Calculated properties

SnIrTe (space group P2_1) by DFT-r2SCAN -> distance to the convex hull 17 meV/atom, cohesive energy 4.60 eV/atom, crystal density 10.68 g cm⁻³, formation energy per atom including spin-orbit coupling -0.366 eV/atom
HfPd14In (space group P4/mmm) by DFT-r2SCAN -> bulk resistivity times mean free path along the axis where the product is largest 13.5 ×10⁻¹⁶ Ω m²
La2O2(O2) (space group Immm) by DFT-r2SCAN -> formation energy -3.06 eV/atom
Sc4CoNi2Pd (space group R-3m) by DFT-r2SCAN -> Vzz at the Co nucleus 1.22 ×10²¹ V/m², asymmetry parameter of the electric field gradient at Co 0.00, Co quadrupolar coupling magnitude 12.4 MHz, position of the highest-frequency peak in the cobalt NQR spectrum 2.65 MHz, Vzz at the Ni nucleus 0.33 ×10²¹ V/m², asymmetry parameter of the electric field gradient at Ni 0.00
Hf6AuSn2 (space group P-62m) by DFT-r2SCAN -> density of states at the Fermi energy including spin-orbit interaction 0.61 per eV per atom
LiTl2PaS4 (space group P2/m) by r2SCAN+rVV10 -> Vzz at the Li nucleus -0.022 ×10²¹ V/m², asymmetry parameter of the electric field gradient at Li 0.86, Li quadrupolar coupling magnitude 0.021 MHz, position of the highest-frequency peak in the lithium NQR spectrum 0.012 MHz, Vzz at the Pa nucleus 24.6 ×10²¹ V/m², asymmetry parameter of the electric field gradient at Pa 0.70
GdP5 (space group P21/m) by DFT-r2SCAN -> CBM effective mass 0.53 m_e
La3Au4Zn4 (space group Immm) by DFT-r2SCAN -> plasma frequency 3.48 eV, RMS Fermi velocity 3.89 ×10⁵ m/s, ρλ 16.6 ×10⁻¹⁶ Ω m², lowest Drude plasma frequency 2.98 eV, ωp,max 4.01 eV, resistivity × MFP along the best axis 13.1 ×10⁻¹⁶ Ω m²
ZnV2O6 (space group Amm2) by DFT-r2SCAN -> r2SCAN-calculated gap in the absence of spin-orbit effects 1.94 eV [experiment: ZnV2O6 (C2/m): band gap = 2.09 eV (powder, diffuse reflectance)]
CuAl (space group P4/nmm) by DFT-r2SCAN -> ε2^inter(3 eV) 17, ε2^inter(5 eV) 6.6
Bi2MgS4 (space group R-3m) by r2SCAN+rVV10 -> distance to the convex hull 48 meV/atom, cohesive energy 3.51 eV/atom, crystal density 5.69 g cm⁻³, formation energy per atom including spin-orbit coupling -0.671 eV/atom
TiNi4Pt3 (space group I4/mmm) by DFT-r2SCAN -> orbital-resolved DOS at EF for Ti 3d (eV⁻¹ per Ti atom) 0.19, orbital-resolved DOS at EF for Ni 3d (eV⁻¹ per Ni atom) 0.77, orbital-resolved DOS at EF for Pt 5d (eV⁻¹ per Pt atom) 0.48
La3Y2Co2 (space group C2/m) by DFT-r2SCAN -> shear modulus 18.3 GPa, E 46.9 GPa, Poisson's ratio 0.28, crystal density 6.00 g cm⁻³, modulus of hydrostatic compression 35.6 GPa, Ranganathan–Ostoja-Starzewski anisotropy index 0.62
C8H2Cl2O4Zn (space group P21/c) by r2SCAN+rVV10 -> distance to the convex hull 252 meV/atom, cohesive energy 5.38 eV/atom, crystal density 2.28 g cm⁻³
Sc3Pt2Si3 (space group Cmcm) by DFT-r2SCAN -> ε2^inter(3 eV) 12, ε2^inter(5 eV) 10
YScGe2O7 (space group C2) by DFT-r2SCAN -> modulus of hydrostatic compression 130 GPa
Cu5Mn2O2(PO4)4 (space group C2) by r2SCAN+U -> distance to the convex hull 0.0 meV/atom, crystal density 4.27 g cm⁻³
LaCu4GeP2 (space group P4/nmm) by DFT-r2SCAN -> average interband dielectric loss factor ε″ over the 800–2500 nm band 21
LiMnIn4Se8 (space group R3m) by r2SCAN+rVV10 -> bulk resistivity times mean free path along the axis where the product is largest 122 ×10⁻¹⁶ Ω m², degree of transport spin polarisation 100 %
Th2Pt4BeSi3 (space group P-4m2) by DFT-r2SCAN -> occupation n_6d per Th atom 2.8, mean energy of the filled thorium 6d states measured from the Fermi level -2.96 eV, occupation n_5f per Th atom 0.5, mean energy of the filled thorium 5f states measured from the Fermi level -2.29 eV, occupation n_5d per Pt atom 8.9, mean energy of the filled platinum 5d states measured from the Fermi level -4.29 eV
C8H20Cl3NPd (space group C2/m) by r2SCAN+rVV10 shifted to the HSE06 gap -> refractive index (589 nm, nearly ⊥ bc plane) 1.58, n at 589 nm along the indicatrix axis 7° from the crystallographic c axis 1.73, index of refraction for b-polarized light (589 nm) 1.76
moganite-type AlPO4 (space group P2/c) by DFT-r2SCAN -> NN P–O separation 1.53 Å, NN Al–O separation 1.74 Å
K2LiRh3F12 (space group R-3m) by r2SCAN shifted to the HSE06 gap -> direct absorption onset at α = 1 μm⁻¹ 3.70 eV, calculated absorption onset relative to the band gap 0.10 eV, direct absorption onset at α = 10 μm⁻¹ 3.90 eV, direct absorption coefficient at 589 nm 0.00 per μm, ideal solar cell efficiency η (thickness L = 0.5 μm, direct absorption) 0.6 %
Mg3NiO4 (space group Cmmm) by r2SCAN+U -> formation energy -2.60 eV/atom
CaYAg2 (space group P4/mmm) by DFT-r2SCAN -> optical reflectivity R at 450 nm 35 %, optical reflectivity R at 550 nm 48 %, optical reflectivity R at 633 nm 47 %, optical reflectivity R at 650 nm 53 %
Rb2B4O5(OH)4·H2O (space group P-1) by DFT-r2SCAN -> occupation n_4p per Rb atom 6.0, mean energy of the filled rubidium 4p states measured from the valence band edge -8.33 eV, occupation n_1s per H atom 0.4, mean energy of the filled hydrogen 1s states measured from the valence band edge -6.17 eV, occupation n_2p per B atom 1.1, mean energy of the filled boron 2p states measured from the valence band edge -4.74 eV
Sb4Se3S3 (space group Pmc2_1) by r2SCAN+rVV10 -> dE_g/dP -33.2 meV/GPa, calculated band gap volume deformation potential 0.90 eV, calculated derivative of the smallest direct gap with respect to ln V 0.14 eV, modulus of hydrostatic compression 27.2 GPa
TlAgCd2F8 (space group Pmmm) by DFT-r2SCAN -> orbital-resolved DOS at EF for Tl 6s (eV⁻¹ per Tl atom) 0.048, orbital-resolved DOS at EF for Tl 6p (eV⁻¹ per Tl atom) 0.001, orbital-resolved DOS at EF for Ag 4d (eV⁻¹ per Ag atom) 0.94, orbital-resolved DOS at EF for Cd 4d (eV⁻¹ per Cd atom) 0.001, orbital-resolved DOS at EF for F 2p (eV⁻¹ per F atom) 0.036
Ti4IrZn (space group P4/mmm) by DFT-r2SCAN -> average volume per atom 15.7 Å^3/atom
ScAu8Al2 (space group C2/m) by DFT-r2SCAN -> bulk resistivity times mean free path along the axis where the product is largest 25.1 ×10⁻¹⁶ Ω m²
MnNbTe4 (space group P2/m) by r2SCAN+rVV10 -> calculated Eg^SOC 0.00 eV
EuCmO4 (space group R-3m) by DFT-HSE06 -> calculated band gap in one spin channel 5.98 eV